Calculations on orthorhombic LGSe with SCAN yield an E_form of -1.00 eV atom⁻¹.

Calculations on La5Ge3 in P63/mcm with revPBE yield an E_form of -0.70 eV atom⁻¹.

Experimentally, SbTeI (phase not stated) has an optical gap of 1.25 eV (along c, light polarised E parallel to c). With DD-r2SCANH with spin-orbit coupling, we obtain for antimony telluroiodide (SbTeI) in C2/m (structure from r2SCAN with the rVV10 vdW correction) a calculated energy gap of 1.15 eV.

Experiment gives TiSi2 (Fddd) a = 4.8, b = 8.268, c = 8.552 Å (diffraction, on the paper's own axes). Calculations on C54 titanium disilicide in Fddd with vdW-DF2 yield a cell length a of 4.913 angstrom, a cell length b of 8.512 angstrom and a unit-cell parameter c of 8.662 angstrom.

In experiments on Na2B4O7 (P-1), the volume is 11.34 Å³/atom (298 K, diffraction). With SCAN, we obtain for α-anhydrous borax a V/N of 11.1 Å^3/atom.

When ZnO (P63mc) is measured, the band gap is 3.2 eV (300 K). With HSE06, we obtain for B4 zinc oxide a calculated energy gap of 2.51 eV.

Calculations on TiCu₃LiS₄ in P-43m with LAK yield a V/N of 19.1 Å^3/atom.

With r2SCAN0, we obtain for InRbS₂ in C2/c (structure from r2SCAN with the rVV10 vdW correction) a calculated energy gap of 4.25 eV.

Calculations on defect chalcopyrite CdIn2Te4 in I-4 with PBEsol yield an E_form of -0.32 eV atom⁻¹.

Experiment gives GdScO3 (Pnma) a = 5.481, c = 7.929 Å (orthorhombic perovskite, Pbnm setting, on the paper's own axes). With revPBE+D3, we obtain for gadolinium scandate (GdScO₃) in Pnma a cell length a of 5.744 angstrom, a cell length b of 7.932 angstrom and a unit-cell parameter c of 5.471 angstrom.

In experiments on ZrS2 (P-3m1), the highest zone-centre phonon is 335 cm⁻¹ (Raman at room temperature). Calculations on 1T-zirconium disulfide with r2SCAN-L (remark: without LO-TO splitting) yield a highest optical phonon frequency at Γ of 324 cm^-1.

Calculations on shandite Sn₂Co₃S₂ with vdW-DF3-opt2 yield a speed of sound for longitudinal waves of 5.12 km s⁻¹, a S-wave velocity VS of 2.88 km s⁻¹ and a Debye temperature of 382 K.

With r2SCAN0, we obtain for W₂YbLiO₈ in P2/c a calculated energy gap of 6.27 eV.

Calculations on lithium metagermanate (Li₂GeO₃) in Cmc2₁ with optB88-vdW yield a C33 of 135 GPa, a C44 of 51.2 GPa and a C66 of 36.7 GPa.

Calculations on perovskite calcium stannate with RPBE yield a C33 of 221 GPa, a C44 of 67.5 GPa and a C66 of 82.2 GPa.

Calculations on nickel tantalate (NiTa₂O₆) in P4₂/mnm with PBE0 yield a calculated energy gap of 5.22 eV.

In experiments on Al4BaSe7 (Pc), the volume is 25.32 Å³/atom (93 K, diffraction). Calculations on Al₄BaSe₇ in Pc with B3LYP yield a V/N of 28.6 Å^3/atom.

In experiments on Pt2Nd (Fd-3m), the volume is 18.98 Å³/atom (diffraction). Calculations on C15 Pt₂Nd with HSE06 yield a V/N of 19.3 Å^3/atom.

Calculations on K2EuSiSe5 in P21/c with r2SCAN+D3 yield a spin moment of europium of 6.84 Bohr magnetons.

Experiment gives CdNa2Ge2S6 (Cc) a volume of 23.99 Å³/atom (296 K, diffraction). Calculations on CdNa₂Ge₂S₆ in Cc with r2SCAN-L yield a V/N of 24.2 Å^3/atom.

Measurements on Rb2SnBr6 (Fm-3m) find a = 10.58 Å (K2PtCl6 type). With revPBE+D3, we obtain for vacancy-ordered double perovskite Rb2SnBr6 in Fm-3m a cell length a of 10.747 angstrom.

When SrO (Fm-3m) is measured, the volume is 14.99 Å³/atom (diffraction). With r2SCAN0, we obtain for NaCl-type strontium oxide a V/N of 16.9 Å^3/atom.

Measurements on Be4Si2O9H2 (Cmc21) find a bulk modulus of 70 GPa (bertrandite, single crystal, isothermal, static compression). With PBE, we obtain for Be₄Si₂O₉H₂ in Cmc2₁ a K0 of 73 GPa.

With revPBE+D3, we obtain for Cs3Bi2Br9 in P-3m1 an E_form of -1.29 eV atom⁻¹.

Calculations on Mo in Im-3m with vdW-DF2 yield a magnetization M of 0.00 μB/atom.

Calculations on ZrGeTe₄ in Cmc2₁ (structure from r2SCAN with the rVV10 vdW correction) with DD-RSH-CAM yield a calculated lowest direct bandgap of 0.78 eV.

With r2SCAN+D4, we obtain for tantalum pentachloride (TaCl₅) in C2/m a cell length a of 18.523 angstrom, a cell length b of 17.899 angstrom, a unit-cell parameter c of 5.899 angstrom and a unit-cell angle β of 90.58 degrees.

As measured, LaNiO2 (P4/mmm) has a = 3.958, c = 3.363 Å (infinite-layer tetragonal, 300 K, powder XRD). With r2SCAN+D3, we obtain for LaNiO2 in P4/mmm a cell length a of 3.943 angstrom and a unit-cell parameter c of 3.342 angstrom.

Experiment gives FeSe (P4/nmm) a = 3.773, c = 5.529 Å (alpha, PbO (B10) type, X-ray diffraction). With MS2, we obtain for β-FeSe in P4/nmm a cell length a of 3.832 angstrom and a unit-cell parameter c of 5.868 angstrom.

When Pb3Zr5 (P63/mcm) is measured, the formation enthalpy is -404 kJ/mol (give or take 0.032, by direct synthesis calorimetry). With PET-OMATPES (a learned potential that was trained on r2SCAN), at its own relaxed structure and not DFT's, we obtain for Pb₃Zr₅ in P6₃/mcm an E_form of -0.38 eV atom⁻¹.

In the lab, LiClO4 (Pnma) shows a formation enthalpy of -381 kJ/mol (298.15 K, evaluated thermochemical table). With LAK, we obtain for LiClO4 in Pnma an E_form of -0.65 eV atom⁻¹.

In experiments on CsBr (Pm-3m), the band gap is 7.3 eV. Calculations on CsCl-type CsBr in Pm-3m (on the r2SCAN+rVV10 structure) with HSE06 yield a calculated lowest direct bandgap of 5.78 eV.